{"formula": "Co2 Sc2 Ta1", "sg": "Cmmm", "xc": "MACE-MPA-0 (machine-learned potential)", "average volume per atom [Å³/atom]": 17.3}
{"formula": "Ni1 Pt2 Ta1", "sg": "Pmmn", "xc": "HSE", "remark": "without LO-TO splitting", "highest Γ-point phonon frequency [cm^-1]": 211}
{"formula": "Cd2 Hg2 Se5 Zn1", "sg": "I-4m2", "xc": "HSE", "theoretical band gap Eg [eV]": 0.79}
{"formula": "As3 La6 P1 Se2", "sg": "C2/m", "xc": "HSE", "average volume per atom [Å³/atom]": 28.7}
{"formula": "Ag2CdBr2I2", "sg": "P1", "xc": "PET-OMat-S (machine-learned potential)", "remark": "without LO-TO splitting", "highest Γ-point phonon frequency [cm^-1]": 156}
{"formula": "TiAl2", "sg": "I41/amd", "case": "at 15 GPa", "xc": "r²SCAN", "lattice parameter along the a axis [Å]": 3.813, "c-axis lattice parameter [Å]": 23.35, "crystallographic density Dx [g cm⁻³]": 3.985, "mean NN distance [Å]": 2.642, "minimum first-shell distance around Ti [Å]": 2.640, "longest Ti–X distance (X = first-shell neighbor) [Å]": 2.896, "measured": "TiAl2 (I41/amd) at ambient pressure: a = 3.971, c = 24.313 Å (powder, X-ray diffraction), density = 3.512 g/cm³ (X-ray density)"}
{"formula": "sodium hexafluoroaluminate", "sg": "I4/mmm", "xc": "r²SCAN", "remark": "doubtful", "reciprocal of the direction-averaged inverse hole effective mass [m₀]": 5.281}
{"formula": "Ir1 Sn1 Te4", "sg": "P2/m", "case": "P2/m ordering, 67% unlike pairs", "xc": "PET-MAD-S 1.6 (machine-learned potential)", "total-energy difference E − E(ordered C2/m) [meV per atom]": -6.739}
{"formula": "Au1 Ti2 Zr2", "sg": "Cmmm", "xc": "EAM (force field)", "remark": "doubtful: it relaxed to a cell whose proportions differ from the given one's by over 8%", "bulk elastic modulus [GPa]": 110}
{"formula": "C8H12S4", "sg": "P-1", "xc": "r2SCAN+D3(BJ)-ATM", "remark": "doubtful", "me* [m₀]": 2.48}
{"formula": "Ba1 Hg1 Sn1 Sr1", "sg": "F-43m", "xc": "BEEF-vdW", "Voigt–Reuss–Hill shear modulus [GPa]": 19.01, "Young's modulus E in the Hill approximation [GPa]": 45.89, "elastic constant C11 [GPa]": 51.24, "elastic constant C12 [GPa]": 13.55, "elastic constant C44 [GPa]": 19.11}
{"formula": "NiCuGaAl", "sg": "F-43m", "xc": "GGA-PBEsol", "bulk elastic modulus [GPa]": 154}
{"formula": "SrGe3Te4", "sg": "Pm", "xc": "GW (G0W0 from r2SCAN)", "strong-absorption onset (α = 10 μm⁻¹) [eV]": 1.333, "reflectance at 589 nm [%]": 48.58, "real refractive index (589 nm)": 4.484, "optical extinction coefficient at a wavelength of 589 nm": 2.192, "real refractive index (193 nm)": 1.216, "optical extinction coefficient at a wavelength of 193 nm": 2.052}
{"formula": "Ba1 Ca2 Si4 Sr1 Zn4", "sg": "C2/m", "xc": "PET-MAD-S 1.6 (machine-learned potential)", "bulk elastic modulus [GPa]": 53}
{"formula": "Ag3 Co1 Sr4", "sg": "R-3m", "xc": "GGA-PBEsol", "remark": "not the ground state", "lowest optical phonon frequency at Γ (imaginary shown as negative) [cm^-1]": 47.40}
{"formula": "Sr3In2O6", "sg": "I4/mmm", "xc": "HSE", "enthalpy of formation [eV per atom]": -2.25}
{"formula": "Ag1 Cu2 Pt2", "sg": "I4mm", "xc": "GGA-PBEsol", "theoretical band gap Eg [eV]": 0.00}
{"formula": "SnO", "sg": "Pmn21", "case": "+1.8% shear strain between [001] and [010]", "xc": "r²SCAN", "reciprocal of the direction-averaged inverse hole effective mass [m₀]": 0.718}
{"formula": "Ni1 Pb4", "sg": "P3_121", "xc": "SevenNet-l3i5 (machine-learned potential)", "lowest optical phonon frequency at Γ (imaginary shown as negative) [cm^-1]": 22.21}
{"formula": "Mo1 Ta6", "sg": "I4/mmm", "case": "3 GPa", "xc": "PBEsol+DMFT", "maximum dynamically screened moment of a d shell in the paramagnetic state [μB]": 0.097, "max. d-shell μ_inst [μB]": 1.722, "quasi-particle mass in units of the bare band mass": 1.015}
{"formula": "Mn5Au3", "sg": "P4/mmm", "xc": "GGA-PBEsol", "remark": "not the ground state", "average volume per atom [Å³/atom]": 14.7}
{"formula": "Fe3 Mn1 Sn4", "sg": "R3", "xc": "GGA-PBEsol", "magnetization M [μB per atom]": 0.76}
{"formula": "Au3 Ta1", "sg": "I4/mmm", "xc": "HSE", "theoretical band gap Eg [eV]": 0.00}
{"formula": "niobium tetrafluoride", "sg": "I4/mmm", "case": "biaxially strained by +3% in the (001) plane", "xc": "vdW-DF3-opt1", "N(E) within ~0.2 eV of EF [states/eV per atom]": 0.582, "energy relative to the unstrained structure [meV per atom]": 19.79, "mean in-plane stress σ∥ (positive = tensile) [GPa]": 7.819}